| Formula | Space group | System | Method | Remark | Result | measured |
|---|---|---|---|---|---|---|
| MoSiC$_{2}$ | No. 156 | -0.75% isotropic strain within the (0001) plane | DFT (r2SCAN) | - | volume 11.4 Å³ per atom | - |
| NaMgP | No. 186 | +2.25% isotropic strain within the (0001) plane | DFT (PBEsol) | - | volume 25.5 Å³ per atom | - |
| ordered Y$_{3}$In$_{0.5}$Al$_{0.5}$N$_{4}$ | No. 12 | - | DFT (PBEsol) | - | computed VBM–CBM gap 0.64 eV | - |
| PdCuAl$_{4}$ | No. 123 | - | DFT (PBE) | - | enthalpy of formation -0.26 eV atom⁻¹ | - |
| TiSnSi$_{2}$O$_{8}$ | No. 71 | - | DFT (PBEsol) | - | volume 9.5 Å³ per atom | - |
| Pb$_{3}$S$_{2}$Se | No. 156 | - | PET-OMat-S (machine-learned potential) | doubtful: it relaxed to a cell whose proportions differ from the given one's by over 8% | volume 36.8 Å³ per atom | - |
| ordered Mg$_{0.5}$Zn$_{0.5}$Cu$_{3}$ | No. 123 | - | PET-OMAD-S (machine-learned potential) | without LO-TO splitting | highest phonon wavenumber at q = 0 (without LO–TO splitting) 310 cm-1 | - |
| PtNiGe | No. 156 | - | PET-OMat-S (machine-learned potential) | without LO-TO splitting | highest phonon wavenumber at q = 0 (without LO–TO splitting) 260 cm-1 | - |
| Li$_{2}$RhGa | No. 216 | - | DFT (r2SCAN) | - | volume 13.1 Å³ per atom | volume 13.72 Å³/atom (diffraction) |
| wurtzite CuI | P63mc | +2% uniaxial strain along [0001] | DFT (PBE) | - | mean strain normal to the load axis -0.505 % | - |
| GeSe | - | sheet | DFT (PBE) | - | computed VBM–CBM gap 2.29 eV | - |
| ordered K$_{2}$Se$_{0.25}$S$_{0.75}$ | No. 221 | - | MACE-MPA-0+D3(BJ) (machine-learned potential) | without LO-TO splitting | highest phonon wavenumber at q = 0 (without LO–TO splitting) 180 cm-1 | - |
| BaNi$_{2}$AsSb | No. 107 | +4.5% [001] uniaxial strain | DFT (PBEsol) | - | lattice constant a 4.208 angstrom; c 12.01 angstrom; mass density 7.049 g/cm3; mean nearest-neighbour distance 2.592 angstrom; shortest center-to-vertex distance in the Ni coordination polyhedron 2.335 angstrom; distance from nickel to the furthest atom in its first coordination sphere 2.497 angstrom | - |
| TaNbO$_{5}$ | No. 6 | +1.5% [001] uniaxial strain | DFT (PBE) | - | distance from niobium to the furthest atom in its first coordination sphere 2.294 angstrom; mean strain normal to the load axis -0.652 % | - |
| ordered Ti$_{0.25}$Zr$_{0.75}$O$_{2}$ | No. 25 | - | HSE06+D3(BJ) | - | computed VBM–CBM gap 4.19 eV | - |
| HfVSe$_{4}$ | No. 12 | - | PBE+D3(BJ) | - | enthalpy of formation -0.95 eV atom⁻¹ | - |
| LaYSc$_{2}$O$_{6}$ | No. 8 | +2% isotropic strain within the (001) plane | DFT (LDA) | - | distance from scandium to the furthest atom in its first coordination sphere 2.242 angstrom; (001) out-of-plane strain -2.379 % | - |
| CaPb$_{3}$I$_{8}$ | - | two-dimensional crystal, ε$_{biax}$ = +3% in plane | HSE06@PBE | - | computed VBM–CBM gap 3.32 eV | - |
| ordered FeSe$_{0.5}$Te$_{0.5}$ | No. 59 | -1.6% [001] uniaxial strain | SevenNet-0 (machine-learned potential) | doubtful: it relaxed to a cell whose proportions differ from the given one's by over 8% | E(ε) − E(0) 0.461 meV atom⁻¹; σ (uniaxial, tension positive) -0.553 GPa | - |
| Ce$_{2}$TiO$_{6}$ | No. 164 | - | DFT (PBE) | doubtful | hole eff. mass (directional harmonic avg.) 0.940 m_e | - |
| Co2PdNi2 | R-3m | +2% biaxial strain in the (0001) plane | EAM (force field) | - | E(ε) − E(0) 8.457 meV atom⁻¹; mean in-plane stress σ$_{∥}$ (positive = tensile) 5.384 GPa | - |
| CuCo3 | R-3m | - | SevenNet-0 (machine-learned potential) | without LO-TO splitting | highest phonon wavenumber at q = 0 (without LO–TO splitting) 211 cm-1 | - |
| CoNi3SiPb3 | Pm | - | DFT (PBEsol) | - | volume 16.7 Å³ per atom | - |
| cubic rubidium sulfide | - | P = 3 GPa | HSE06@PBE | - | computed VBM–CBM gap 3.30 eV | - |